Within hybrid DFT (HSE06), YSc3Cu4 (space group #123) is found to have a calculated VBM–CBM gap of 0.00 eV.
Within GW (G0W0 from HSE06), BaTa2As2O11 (space group R-3m) (+2.4% biaxial strain in the (11-20) plane, other dimensions held) is found to have a calculated VBM–CBM gap of 5.06 eV.
Within r2SCANh, B3P2Sb (space group #44) (under an applied pressure of 4 GPa) is found to have a calculated VBM–CBM gap of 1.18 eV.
Within SCAN0, BaMgO2 (space group #129) (under an applied pressure of 8 GPa) is found to have a calculated VBM–CBM gap of 5.26 eV.
ordered Cd0.25Zn0.75Se0.25Te0.75 (space group #160) (under an applied pressure of 2 GPa) was studied in DFT (r2SCAN), where its calculated VBM–CBM gap equals 1.49 eV.
Within TASK, CaCdZn2Se4 (space group Pmm2) is found to have a calculated VBM–CBM gap of 2.76 eV.
Within vdW-DF-cx, YRe2Ga2C (space group #123) is found to have a calculated VBM–CBM gap of 0.00 eV.
Within DFT (PBEsol), AlCoF6 (space group #148) is found to have a calculated VBM–CBM gap of 0.00 eV.
CdGa2O4 (space group #111) (+2.4% biaxial strain in (001), no Poisson relaxation) was studied in PBEsol+D3, where its calculated VBM–CBM gap equals 1.22 eV. Experimentally, unstrained CdGa2O4 (Fd-3m) has a band gap of 3.5 eV (powder, diffuse reflectance).
Ba2SrLa4O9 (space group #146) was studied in DFT (PBEsol), where its calculated VBM–CBM gap equals 2.98 eV.
Ge2N2O (space group #36) (under uniaxial strain of -2% in the [010] direction) was studied in DFT (r2SCAN), where its calculated VBM–CBM gap equals 3.39 eV.
ordered Mg0.25Cd0.75O (space group #139) was studied in PBEsol+D3(BJ), where its calculated VBM–CBM gap equals 0.00 eV.
Within hybrid DFT (HSE06), W4Ti2C3Si3 (space group #156) is found to have a calculated VBM–CBM gap of 0.00 eV.
Within hybrid DFT (HSE06), Sn2GeSiO8 (space group C2/m) is found to have a calculated VBM–CBM gap of 3.41 eV.
Li3NbS3Te (space group #160) (-2% biaxial strain parallel to (0001)) was studied in hybrid DFT (HSE06), where its calculated VBM–CBM gap equals 3.08 eV.
Within GW (G0W0 from HSE06), ordered KAuSe0.5S0.5 (space group #26) is found to have a calculated VBM–CBM gap of 3.61 eV.
Within evGW@r2SCAN, BeCdSe2 (space group Cm) (at 1 GPa) is found to have a calculated VBM–CBM gap of 3.03 eV.
LaCo2Si2 (space group #69) was studied in mBEEF, where its calculated VBM–CBM gap equals 0.00 eV.
Within DFT (r2SCAN), ordered MgSe0.25Te0.75 (space group #121) (+0.8% biaxial strain parallel to (001)) is found to have a calculated VBM–CBM gap of 2.82 eV.
AgMg4Zn (space group #65) was studied in DFT (r2SCAN), where its calculated VBM–CBM gap equals 0.00 eV.
Al2CO (space group #166) (+2.25% biaxial strain parallel to (10-10)) was studied in evGW0@PBEsol, where its calculated VBM–CBM gap equals 1.66 eV.
Within DD-RSH-CAM, RbPtO6I (space group #149) is found to have a calculated VBM–CBM gap of 5.86 eV.
TaNi5 (space group #65) (-2.25% biaxial strain parallel to (001)) was studied in hybrid DFT (HSE06), where its calculated VBM–CBM gap equals 0.00 eV.
CaPdCuGe2 (space group #119) was studied in MS-PBEl, where its calculated VBM–CBM gap equals 0.00 eV.
cubic perovskite CsCaCl3 (space group Pm-3m) was studied in DFT (r2SCAN), where its calculated VBM–CBM gap equals 6.17 eV.
SrPdCl6 (space group R-3m) was studied in hybrid DFT (HSE06), where its calculated VBM–CBM gap equals 1.93 eV.
β-SrBr2 (space group #225) was studied in SCAN0, where its calculated VBM–CBM gap equals 6.33 eV.
Within HISS, Li2TaNbO6 (space group Imm2) is found to have a calculated VBM–CBM gap of 4.94 eV.
Within HSE03, ZnPd2Cu (space group Fm-3m) (-1.6% biaxial strain in the (110) plane) is found to have a calculated VBM–CBM gap of 0.00 eV.
Within DFT-LDA, MgCdSe2 (space group I-42d) is found to have a calculated VBM–CBM gap of 1.47 eV.
Ag3AsSe4 (space group P-43m) (-1.6% biaxial strain in the (111) plane) was studied in hybrid DFT (HSE06) (remark: doubtful), where its calculated VBM–CBM gap equals 0.38 eV.
Within r2SCAN+D3(BJ)-ATM, AgCuCdSiSe4 (space group #82) is found to have a calculated VBM–CBM gap of 0.71 eV.